{"formula": "(100) KMgAs surface", "sg": "P4/nmm, #129", "case": "6.9 Å film", "xc": "HSE06@PBE", "electron affinity [eV]": 2.87}
{"formula": "(11-20) ordered Mg0.5Zn0.5O surface", "sg": "P3m1, #156", "case": "8.2 Å film", "xc": "revPBE", "electron affinity [eV]": 3.41}
{"formula": "CdF2", "case": "(111)-oriented film, about 10 Å thick, with Br for the outermost F", "xc": "DFT (PBEsol)", "electron affinity [eV]": 5.18}
{"formula": "ZrSiO4", "sg": "I-4m2", "case": "(100) surface, 7.4 Å film", "xc": "RPBE", "electron affinity [eV]": 2.48}
{"formula": "(100) ordered Sn0.5Ge0.5O2 surface", "sg": "Pmn2_1, #31", "case": "4.6 Å film", "xc": "DFT (PBEsol)", "electron affinity [eV]": 6.61}
{"formula": "ordered InSe0.5S0.5", "sg": "R3m, #160", "case": "2D form, 4 layers", "xc": "PBE+D3(BJ)", "remark": "doubtful", "electron affinity [eV]": 5.21}
{"formula": "(001) KSbS2 surface", "sg": "C2/c, #15", "case": "8.9 Å film", "xc": "PBE+D3(BJ)", "electron affinity [eV]": 3.29}
{"formula": "wurtzite GaAs", "sg": "P63mc", "case": "(10-10) surface, 10.6 Å film", "xc": "HSE06@PBE", "electron affinity [eV]": 3.86, "measured": "GaAs (F-43m): electron affinity 4.07 eV (300 K)"}
{"formula": "α-GeS", "case": "2D form, 3 layers", "xc": "DFT-LDA", "electron affinity [eV]": 3.84, "measured": "GeS (Pnma): electron affinity 4.11 eV (photoemission ionisation energy minus band gap)"}
{"formula": "ordered Hf0.5Ti0.5S2", "sg": "P2/m, #10", "case": "2D form, 2 layers", "xc": "DFT (PBEsol)", "electron affinity [eV]": 5.78}
{"formula": "WSeTe", "case": "neutral tellurium on the selenium site in a sheet, 36-atom cell", "xc": "hybrid DFT (HSE06)", "remark": "doubtful", "electron affinity [eV]": 3.72}
{"formula": "(11-20) 3R-CuGaO2 surface", "case": "7.4 Å film", "xc": "optB88-vdW", "electron affinity [eV]": 4.37}
{"formula": "(11-20) Cd2PCl surface", "sg": "R3m, #160", "case": "10.8 Å film", "xc": "HSE06+D3(BJ)", "electron affinity [eV]": 3.69}
{"formula": "diamond-cubic Ge", "sg": "Fd-3m", "case": "(110) surface, 6.1 Å film, hydrogen-capped", "xc": "AM05", "electron affinity [eV]": 3.27}
{"formula": "(0001) beta-Si3N4 surface", "case": "4.4 Å film", "xc": "DFT (PBE)", "electron affinity [eV]": 4.41, "measured": "Si3N4 (amorphous): electron affinity 2 eV"}
{"formula": "(110) ordered Ga0.5Al0.5As surface", "sg": "Pmn2_1, #31", "case": "3.6 Å film", "xc": "DFT (PBEsol)", "electron affinity [eV]": 4.77}
{"formula": "(100) CdZn2S3 surface", "sg": "I-4m2, #119", "case": "5.9 Å film", "xc": "DFT (PBE)", "electron affinity [eV]": 3.90}
{"formula": "(11-20) Na3Ag2Cl5 surface", "sg": "R-3m, #166", "case": "4.0 Å film", "xc": "DFT (PBE)", "electron affinity [eV]": 3.16}
{"formula": "(001) rutile HfO2 surface", "case": "9.6 Å film", "xc": "HSE06@PBE", "electron affinity [eV]": 1.73, "measured": "HfO2 (phase not stated): electron affinity 2.5 eV"}
{"formula": "(100) ordered In0.5Al0.5N surface", "sg": "Pmn2_1, #31", "case": "8.2 Å film", "xc": "DFT (PBEsol)", "electron affinity [eV]": 4.30}
{"formula": "(11-20) ScY2AlO6 surface", "sg": "P-6m2, #187", "case": "3.5 Å film", "xc": "DFT (r2SCAN)", "electron affinity [eV]": 2.01}
{"formula": "(100) FeAlF5 surface", "sg": "Immm, #71", "case": "5.4 Å film", "xc": "DFT (PBE)", "electron affinity [eV]": 4.47}
{"formula": "MoW2S6", "case": "neutral molybdenum vacancy in a sheet, 36-atom cell", "xc": "DFT (PBEsol)", "electron affinity [eV]": 5.39}
{"formula": "(100) SnO2 surface", "sg": "P4_2/nmc, #137", "case": "14.4 Å film", "xc": "hybrid DFT (HSE06)", "electron affinity [eV]": 5.98, "measured": "SnO2 (P42/mnm): electron affinity 4.45 eV"}
{"formula": "(11-20) ordered AlP0.5As0.5 surface", "sg": "R3m, #160", "case": "9.9 Å film", "xc": "DFT (PBEsol)", "electron affinity [eV]": 4.73}
{"formula": "Ga3As2Sb", "sg": "Imm2", "case": "(100) surface, 6.2 Å film", "xc": "DFT (PBEsol)", "electron affinity [eV]": 4.81}
{"formula": "(100) In2GaSb3 surface", "sg": "Imm2, #44", "case": "6.8 Å film", "xc": "hybrid DFT (HSE06)", "electron affinity [eV]": 4.23}
{"formula": "SnSi2Ge3", "sg": "I-4m2", "case": "(100) surface, 4.1 Å film, hydrogen-capped", "xc": "PBE0@PBE", "electron affinity [eV]": 2.57}
{"formula": "(11-20) ordered Ga0.5Al0.5N surface", "sg": "R3m, #160", "case": "4.7 Å film", "xc": "DFT (PBEsol)", "electron affinity [eV]": 4.02}
{"formula": "(11-20) wurtzite MgO surface", "case": "5.0 Å film", "xc": "r²SCAN+D4", "electron affinity [eV]": 2.19, "measured": "MgO (Fm-3m): electron affinity 1.2 eV"}
{"formula": "Bi5SbTe9", "sg": "Cm", "case": "sheet, 2 layers", "xc": "r²SCAN+D3(BJ)", "remark": "doubtful", "electron affinity [eV]": 4.33}
{"formula": "GeSiO4", "sg": "Pmn21", "case": "(100) surface, 8.3 Å film", "xc": "DFT (PBEsol)", "electron affinity [eV]": 5.72}